ZrOSe in F$\bar{4}$3m was studied in SCAN, where its cell volume per atom equals 18 Å³/atom.

Zn2HgS2Te in P3m1 was studied in DFT (r2SCAN), where its cell volume per atom equals 24 Å³/atom.

A two-dimensional structure of CaGeBr$_5$Cl was studied in DFT (LDA), where its theoretical minimum direct energy gap equals 1.695 eV.

the magnesium cadmium zinc sulfide MgCd$_4$ZnS$_6$ in P3m1 (biaxially strained by +1.2% in the (10$\bar{1}$0) plane) was studied in HSE06@PBE, where its theoretical minimum direct energy gap equals 2.219 eV.

Within DFT (PBE), AgCuS in Cmcm is found to have a cell volume per atom of 19 Å³/atom. When AgCuS (Cmcm) is measured, the volume is 18.00 Å³/atom (diffraction).

Within r2SCAN+rVV10, WAg intermetallic in Cmme is found to have a density of states at the Fermi energy of 0.435 states/eV per atom and an average Fermi velocity of 6.153 10⁵ m/s.

A sheet of CaH2O2 (+3% biaxial strain in its plane) was studied in DFT (PBE), where its theoretical minimum direct energy gap equals 3.657 eV.

ordered Ta$_{0.5}$Nb$_{0.5}$W in F$\bar{4}$3m (pressure: 12 GPa) was studied in DFT (PBEsol) (remark: without LO-TO splitting), where its maximum zone-center phonon frequency (no LO-TO splitting) equals 254 cm-1.

spinel magnesium ferrite was studied in CHGNet 0.3.0 (machine-learned potential) (remark: not the ground state), where its cell volume per atom equals 11 Å³/atom. In experiments on it, the volume is 10.43 Å³/atom (diffraction).

rock salt magnesium oxide (pressure: 20 GPa) was studied in DFT (PBE), where its cell volume per atom equals 9 Å³/atom. Measurements on MgO (Fm-3m) at ambient pressure find a volume of 9.33 Å³/atom (298 K, diffraction).

ordered Hg$_{0.5}$Zn$_{0.5}$S in Cm (biaxially strained by +0.8% in the (001) plane) was studied in DFT (PBEsol), where its average electron effective mass equals 0.06 m_0.

Within PET-OMAD-S (machine-learned potential), Sc$_2$InC MAX phase is found to have a formation energy per atom of -0.6 eV atom⁻¹.

tetragonal CsErSe4 in P4/nbm, #125 (-0.8% uniaxial deformation along [001]) was studied in DFT (PBEsol) (remark: not the ground state), where its cell volume per atom equals 28 Å³/atom.

rock-salt ZnO in Fm-3m was studied in DFT (PBEsol), where its cell volume per atom equals 10 Å³/atom. Experiment gives ZnO (P63mc) a volume of 11.80 Å³/atom (diffraction).

wurtzite cadmium selenide in P6$_3$mc was studied in DFT (LDA), where its reciprocal of the direction-averaged inverse hole effective mass equals 0.130 m_0. As measured, it has a hole mass of 0.6 m_e.

W6Mo in Fmmm was studied in PET-OMat-S (machine-learned potential), where its cell volume per atom equals 16 Å³/atom.

Within DFT (PBE), Ga$_2$PBi in R3m (uniaxially strained by -3% along [0001], zero transverse strain) is found to have a mean nearest-neighbour (NN) spacing of 2.466 Å, a minimum first-shell coordination distance d$_{min}$ of Ga of 2.347 Å and a longest Ga–neighbour distance in the first coordination sphere of 2.734 Å.

Within SevenNet-l3i5 (machine-learned potential), the indium bismuth sulfide InBiS$_2$ in P$\bar{6}$m2 is found to have a cell volume per atom of 31 Å³/atom.

InGa$_2$As$_2$Sb in P3m1 ((0001)-plane biaxial strain: +4.5%, cell clamped out of plane) was studied in MACE-MPA-0 (machine-learned potential), where its energy relative to the unstrained structure equals 38.86 meV per atom and its mean in-plane stress (negative in compression) equals 4.540 GPa.

Within PET-OMAD-S+D3(BJ) (machine-learned potential), the cesium rubidium bromide Cs$_5$RbBr$_6$ in P2/m (-2.4% uniaxial strain parallel to [100]) is found to have a cell volume per atom of 34 Å³/atom.

the copper silver bromide Cu$_3$AgBr$_4$ in P$\bar{4}$3m was studied in hybrid DFT (HSE06), where its theoretical bandgap equals 2.1 eV.

rhombohedral BiAlO$_3$ in R3c (at 2.5 GPa, initial structure P1) was studied in DFT (PBE), where its enthalpy relative to the R3c phase equals 0.000 meV per atom.

Within DFT (PBE), Ga2NSb in P3m1 is found to have a formation energy per atom of 0.2 eV atom⁻¹.

B2 MgAg in Pm$\bar{3}$m was studied in DFT (r2SCAN) (remark: without LO-TO splitting), where its maximum zone-center phonon frequency (no LO-TO splitting) equals 207 cm-1.

ordered KCl$_{0.5}$Br$_{0.5}$ in P4/mmm (pressure: 1.5 GPa) was studied in B3LYP, where its theoretical minimum direct energy gap equals 6.382 eV.

Within LDA+U, the cadmium nickel chloride CdNiCl$_4$ in C2/m (+2.4% uniaxial strain parallel to [010]) is found to have a net magnetic moment μ of 0.3 μB/atom.

Within DFT (PBE), hexagonal BTO in P6$_3$/mmc (biaxially strained by -1% in the (0001) plane) is found to have an a of 5.717 Å, a c lattice constant of 14.15 Å, a density ρ of 5.803 g/cm3, a mean nearest-neighbour (NN) spacing of 2.150 Å, a minimum first-shell coordination distance d$_{min}$ of O of 1.963 Å and a longest O–neighbour distance in the first coordination sphere of 2.008 Å. As measured, unstrained BaTiO3 (6-layer polytype, P63/mmc) has a = 5.724, c = 13.965 Å. As measured, unstrained BaTiO3 (hexagonal, P63/mmc) has a density of 5.8 g/cm³.

ordered Cd$_{0.4}$Hg$_{0.6}$Se$_{0.4}$Te$_{0.6}$ in Imm2 was studied in DFT (PBE), where its cell volume per atom equals 34 Å³/atom.

YScFe4 in F-43m (-0.5% biaxial strain in the (001) plane) was studied in DFT (PBEsol), where its net magnetic moment μ equals 0.9 μB/atom.

Within DFT (PBEsol), CrFeCoAg intermetallic in F$\bar{4}$3m is found to have an average DOS within approximately ±0.2 eV of the Fermi level of 1.609 states/eV per atom, an average Fermi velocity of 1.372 10⁵ m/s, a spin polarization near the Fermi level of 24.81 % and a highest spin moment of any atom of 2.807 μ_B.

Within DFT (LDA), the tantalum chromium nitride Ta$_5$CrN$_6$ in P$\bar{3}$1m (remark: doubtful: it includes the strain energy of another functional's geometry) is found to have a formation energy per atom of -1.5 eV atom⁻¹.

Within PBEsol+D3(BJ), indium (In) in Pm$\bar{3}$m is found to have a theoretical bandgap of 0.0 eV. Experimentally, In (I4/mmm) has a band gap of 0 eV (a metal, no gap).